Simulation summary

With r²SCAN, we obtain for monoclinic aluminum vanadate in C2/m a shear modulus G of 87 GPa and a modulus of elasticity in tension of 225 GPa.
With r²SCAN, we obtain for monoclinic NaBi₂VO₆ in P2₁ a shear modulus G of 23.5 GPa.
With r²SCAN, we obtain for tetragonal lithium zinc thiophosphate in I4̄ a shear modulus G of 16.9 GPa and a modulus of elasticity in tension of 43 GPa.
Calculations on hexagonal Cr₂SiB₂ in P6₃/mmc (nonmagnetic calculation) with r²SCAN yield a shear modulus G of 167 GPa and a modulus of elasticity in tension of 411 GPa.
Calculations on cubic ReP in P2₁3 with r²SCAN yield a shear modulus G of 67 GPa and a modulus of elasticity in tension of 180 GPa.
With GGA-PBE, we obtain for monoclinic sodium tetrachloroberyllate in P2₁/m a shear modulus G of 8 GPa and a modulus of elasticity in tension of 22 GPa.
Calculations on trigonal Eu₂C₆SF in P3m1 with r²SCAN yield a shear modulus G of 60 GPa and a modulus of elasticity in tension of 150 GPa.
Calculations on rhombohedral LaAlF₆ in R3̄m with r²SCAN yield a shear modulus G of 46 GPa and a modulus of elasticity in tension of 123 GPa.
Calculations on tetragonal Li₆BeSiN₄ in I4̄ with r²SCAN yield a shear modulus G of 88 GPa and a modulus of elasticity in tension of 213 GPa.
Calculations on trigonal YbBe₂P₂ in P3̄m1 (nonmagnetic calculation) with r²SCAN yield a shear modulus G of 65 GPa and a modulus of elasticity in tension of 156 GPa.
With r²SCAN, we obtain for cubic ScTaAl₄ in F4̄3m a shear modulus G of 104 GPa and a modulus of elasticity in tension of 246 GPa.
With r²SCAN, we obtain for Mg3ZrAu4 in Im-3m a shear modulus G of 35 GPa and a modulus of elasticity in tension of 94 GPa.
With r2SCAN+rVV10, we obtain for orthorhombic potassium aurate in Pmmm a shear modulus G of 28 GPa and a modulus of elasticity in tension of 73 GPa.
With r²SCAN, we obtain for tetragonal BaIr₂GeSi in P4/nmm a shear modulus G of 56 GPa and a modulus of elasticity in tension of 136 GPa.
With r2SCAN+rVV10, we obtain for CsAu in Pm-3m a shear modulus G of 9.2 GPa and a modulus of elasticity in tension of 23.5 GPa.
With r2SCAN+rVV10, we obtain for rhombohedral gold oxychloride in R3̄ a shear modulus G of 20 GPa and a modulus of elasticity in tension of 53 GPa.
Calculations on cubic rubidium fluoride in Pm3̄m with r²SCAN yield a shear modulus G of 18 GPa and a modulus of elasticity in tension of 46 GPa. Experimentally, RbF (Fm-3m) has a shear modulus of 12.7 GPa. Experimentally, RbF (NaCl structure, Fm-3m) has a Young's modulus of 33.35 GPa (polycrystal, 298 K, Voigt-Reuss-Hill average of single-crystal constants, from single-crystal elastic constants).
Calculations on monoclinic SnVF₈ in C2/m with r2SCAN+rVV10 yield a shear modulus G of 46 GPa and a modulus of elasticity in tension of 109 GPa.
With GGA-PBE, we obtain for FeSi-type osmium monosilicide in P2₁3 a shear modulus G of 80 GPa and a modulus of elasticity in tension of 213 GPa.
With r2SCAN+rVV10, we obtain for vacancy-ordered double perovskite cesium hexabromoplatinate in Fm3̄m a shear modulus G of 8.9 GPa and a modulus of elasticity in tension of 22 GPa.
With GGA-PBE, we obtain for tetragonal PrOs₄B₄ in P4₂/nmc a shear modulus G of 103 GPa and a modulus of elasticity in tension of 273 GPa.
With r²SCAN, we obtain for cubic Ta₂ReOs in Fm3̄m a shear modulus G of 141 GPa and a modulus of elasticity in tension of 367 GPa.
With r²SCAN, we obtain for L21 Ni₂NbGa a shear modulus G of 49 GPa and a modulus of elasticity in tension of 136 GPa.
Calculations on monoclinic Rb₂Pb₂S₃ in C2/c with r2SCAN+rVV10 yield a shear modulus G of 6 GPa and a modulus of elasticity in tension of 15 GPa.
With r²SCAN, we obtain for Hf2Ge in I4/mcm a shear modulus G of 102 GPa and a modulus of elasticity in tension of 247 GPa.
Calculations on monoclinic lithium disilicate in C2/c with r²SCAN yield a shear modulus G of 53 GPa and a modulus of elasticity in tension of 132 GPa. When Li2Si2O5 (Ccc2) is measured, the Young's modulus is 122 GPa (polycrystal, 295 K, ultrasonic resonance). When Li2Si2O5 (amorphous) is measured, the shear modulus is 30 GPa.
With r²SCAN, we obtain for hexagonal Sr₂LaCu₆ in P6/mmm a shear modulus G of 19.9 GPa and a modulus of elasticity in tension of 53.6 GPa.
With GGA-PBE, we obtain for hexagonal DyMg₃ in P6₃/mmc a shear modulus G of 18 GPa and a modulus of elasticity in tension of 47 GPa.
Calculations on BeO in Fm-3m with GGA-PBE yield a shear modulus G of 145 GPa and a modulus of elasticity in tension of 362 GPa. When BeO (bromellite, P63mc) is measured, the shear modulus is 162 GPa (298 K). When BeO (wurtzite, P63mc) is measured, the Young's modulus is 350 GPa (ceramic).
Calculations on Heusler Fe₂VGa (nonmagnetic calculation) with r²SCAN yield a shear modulus G of 149 GPa and a modulus of elasticity in tension of 372 GPa.
With GGA-PBE, we obtain for tetragonal V₃Cr₂C₂H₄ in I4/mmm a shear modulus G of 118 GPa and a modulus of elasticity in tension of 293 GPa.
With GGA-PBE, we obtain for orthorhombic ErPd₂Si in Pnma a shear modulus G of 51.6 GPa and a modulus of elasticity in tension of 137 GPa.